DFT results

Ba1 Pd1 Zn2 (R-3m), same cell size and shape as BaCuZn<sub>2</sub>
functional: r²SCAN
calculated band gap: 0.00 eV

ordered Na<sub>1.5</sub>Li<sub>0.5</sub>Te (P-4m2)
functional: GGA-PBEsol
long-wavelength refractive index (mean over directions): 2.123
birefringence (extraordinary less ordinary index): -0.002

L12 Cu<sub>3</sub>Al (Pm-3m)
functional: HSEsol+SOC
density of states within about 0.4 eV of the Fermi level: 0.243 states/eV per atom

Al1 B2 (P6/mmm), under uniaxial strain of +0.5% in the [0001] direction
functional: HSE
lowest optical phonon at the zone centre (negative if imaginary): 295.5 cm⁻¹

Ga3AlN2Sb2 (Pmm2)
functional: HSE
density of states within about 0.2 eV of the Fermi level: 0.209 states/eV per atom

Ag2 Ni3 Zn1 (P4/mmm)
functional: r²SCAN
density: 9.729 g/cm³
mean distance to the nearest neighbour: 2.554 Å
lattice constant a: 2.755 Å
lattice constant c: 10.28 Å
mean distance from the Ni site to its first shell of neighbours: 2.666 Å

ordered ZrSe<sub>1.5</sub>Te<sub>0.5</sub> (P3m1)
functional: HSEsol
calculated band gap: 0.00 eV

antiperovskite Ca<sub>3</sub>SnO (Pm-3m), under uniaxial strain of -1.5% in the [111] direction
functional: r²SCAN
volume: 22.1 Å³/atom
expt.: unstrained Ca3SnO (Pm-3m): volume = 22.59 Å³/atom (diffraction)

S1 Se5 Zr3 (P3m1), +1% (0001) biaxial strain
functional: rVV10
energy relative to the unstrained cell: 2.024 meV/atom
mean in-plane stress, positive in tension: 1.249 GPa

C4 Mo1 W4 (I4/m)
functional: SCAN+rVV10
calculated band gap: 0.00 eV

Mg2 N2 Ni1 (C2/m), +3% (001) biaxial strain
functional: r²SCAN
longest distance from Ni to its first shell of neighbours: 1.911 Å
strain normal to the (001) plane: -1.739 %

C1 N1 (Pnnm), under uniaxial strain of -1% in the [010] direction
functional: GGA-PBEsol
calculated smallest direct gap: 4.533 eV

Rb2AsPSe6 (Imm2)
functional: HSE
remark: doubtful: the cell and its end members may not have kept one structure
energy of mixing from RbPSe3 and RbAsSe3 in the Immm structure: 0.928 meV/atom

Ru2 Y2 Zn1 (Immm), applied [010]–[100] shear of +2.4%
functional: r²SCAN
density of states within about 0.2 eV of the Fermi level: 0.810 states/eV per atom
energy relative to the unstrained cell: 1.524 meV/atom
shear stress: 1.044 GPa

HfMoC (P31m)
functional: WC
volume: 13.8 Å³/atom

ordered Hg<sub>0.2</sub>Zn<sub>0.8</sub>S<sub>0.2</sub>Te<sub>0.8</sub> (R3m)
functional: r²SCAN+D3(BJ)
remark: doubtful: the gap is so narrow that the bands may be inverted
mean electron mass: 0.08 m_e

Sn2S3 (R-3m)
functional: rVV10
energy of formation: -0.50 eV/atom
expt.: Sn2S3 (Pnma): formation enthalpy = -63 kcal/mol (298 K)

Hf1 S2 Sn1 Te2 (P3m1)
functional: mBEEF
density of states within about 0.2 eV of the Fermi level: 0.177 states/eV per atom

Ag2SiSe3 (P21/c)
functional: r²SCAN
lowest optical phonon at the zone centre (negative if imaginary): 27.37 cm⁻¹

Ir1 Li1 Sn1 Ti1 (F-43m)
functional: r²SCAN
static permittivity: 30.7

Sn2TiS2Se4 (P-3m1), +3% biaxial strain in the (0001) plane, other dimensions held
functional: CAM-B3LYP
calculated band gap: 3.41 eV

Al4 Ga1 N2 P3 (I-4m2), +1.6% (001) biaxial strain
functional: r²SCAN
strain normal to the (001) plane: -1.948 %

Sc1 Si4 Ta1 Zr4 (P4/m)
functional: rev-vdW-DF2
density of states within about 0.2 eV of the Fermi level: 0.795 states/eV per atom

Ra4Sr2Se5S (C2/m)
functional: HSE
remark: doubtful: it includes the strain energy of another functional's geometry
energy of mixing from Ra2SrS3 and Ra2SrSe3 in the Immm structure: 3.467 meV/atom

rock-salt ZnO, under uniaxial strain of -1% in the [111] direction
functional: HISS
calculated band gap: 3.83 eV
expt.: unstrained ZnO (wurtzite, P63mc): band gap = 3.37 eV

AlN (F-43m), at 3 GPa
functional: DD-r²SCANH
calculated smallest direct gap: 6.620 eV
expt.: AlN (F-43m): smallest direct gap = 5.93 eV (film, spectroscopic ellipsometry)

Hf1 Mo1 Zr1 (I4mm), same cell size and shape as ZrNbMo
functional: optB88-vdW
density of states within about 0.2 eV of the Fermi level: 1.463 states/eV per atom
mean Fermi velocity: 3.144 10⁵ m/s

Bi1 Ni6 Sb1 (Cmmm)
functional: vdW-DF2
remark: doubtful: it relaxed to a cell whose proportions differ from the given one's by over 8%
calculated band gap: 0.00 eV

Hf1 Li2 O6 W1 (R-3)
functional: r²SCAN
density: 7.307 g/cm³
mean distance to the nearest neighbour: 1.945 Å
lattice constant a: 5.129 Å
lattice constant c: 14.13 Å
mean distance from the Li site to its 3 nearest neighbours: 1.977 Å

Ga2 N4 Sc1 Y1 (P4/mmm)
functional: GGA-PBEsol
energy of formation: -0.84 eV/atom

stannite CuMn<sub>2</sub>InSe<sub>4</sub>, -1.5% (001) biaxial strain
functional: SevenNet-0 (machine-learned potential)
volume: 25.4 Å³/atom

Ag3 As2 Fr1 Rb2 (R-3m)
functional: LAK
volume: 32.9 Å³/atom